Simulation summary

crystal, space group, system, method, calculated lowest direct band-gap energy E_dir [eV], observed
HfZrO3Te, -, "sheet, +2% uniaxial strain along a shortest lattice vector, other dimensions held", DFT-PBE, 0.993, -
Pb3TiZr2O9, Cmmm, at 3 GPa, r2SCAN+rVV10, 2.931, -
SnGeO2, P4/nmm, +2% uniaxial strain along [110], PBE0@PBE, 3.260, -
orthorhombic tridymite (silica), #20, -0.75% [100] uniaxial strain, PBEsol+D3, 5.968, "unstrained SiO2 (P42/mnm): optical gap 8.75 eV (single crystal, 290 K, optical absorption threshold)"
Al2SeS, #187, in the Ga2SeS lattice, GW (G0W0 from PBE), 3.210, -
Na4SSe, #38, -, DFT (LDA), 1.131, -
ZnCaPF, #187, external pressure of 6 GPa, PBE0@PBE, 3.870, -
GaYSc2SiO8, #8, -, PBE0, 6.037, -
Al3SbAs2, #156, -, GW (G0W0 from PBE), 1.319, -
CdSeO3, Pnma, +1.12% shear strain between [010] and [100], DFT-PBEsol, 3.333, -
HfZrO4 (HZO), #115, -, DFT-PBE, 4.443, -
MgZnSe2, P3m1, -, PBE0@PBE, 3.389, -
strontium calcium titanium oxide SrCaTi2O6, #121, -, PW91, 2.353, -
AgI, Fm-3m, -, r2SCAN+D4, 3.108, "AgI (wurtzite, P63mc): band gap 2.8 eV (300 K)"
Mg4S3Te, #156, -, DFT-HSE06, 1.839, -
Sc2Ge2Te5, #164, -, rev-vdW-DF2, 0.781, -
zinc-blende SiGe, -, -, DFT-HSE06, 2.518, -
InSe, -, "sheet, -1.6% uniaxial strain in its plane, at right angles to a shortest lattice vector", DFT-PBE, 1.527, -
BaPb2Sn3O9, P4/mmm, -, HSE06@PBE, 2.675, -
Zn2SSe, P-4m2, +0.5% biaxial strain in the (001) plane, HSE06@PBE, 2.501, -
aluminum indium oxide AlInO3, #161, -3% [11-20] uniaxial strain, HSE06@PBE, 4.314, -
Ba2SrTi3O9, P4mm, -2.4% biaxial strain in the (001) plane, DFT-HSE06, 4.062, -
hexagonal boron nitride, -, -2% [11-20] uniaxial strain, HSE06@PBE, 4.920, "BN (hexagonal (layered), P63/mmc): smallest direct gap 6.42 eV (film, 300 K, photocurrent excitation spectroscopy)"
In4Te2SeS, P3m1, -, HSE06@PBE, 0.328, -
ZnSO4 (zinc sulfate), #216, -, HSE06@PBE, 6.468, -
ZnCd4S2Te3, #160, -, SCAN, 0.385, -
GeSiO4, #65, in the HfSiO4 lattice, GW (G0W0 from PBE), 2.318, -
Ga3AlN4, P3m1, -, GW (G0W0 from PBE), 3.605, "Ga3AlN4 (alloy, P63mc): band gap 3.95 eV (film, 106 nm, 300 K, spectroscopic ellipsometry)"
Mg2ZnO3, P-3m1, "+1.5% biaxial strain in the (0001) plane, other dimensions held", WC, 2.989, -
rhombohedral LaAlO3, -, in the AlInO3 lattice, SCAN, 3.960, "unstrained LaAlO3 (perovskite, R-3c): band gap 5.6 eV"
W3MoSe8, P-6m2, -3% biaxial strain in the (0001) plane, PBE+D3(BJ), 1.541, -
zinc lead oxide ZnPbO2, #99, -, HSE06@PBE, 3.062, -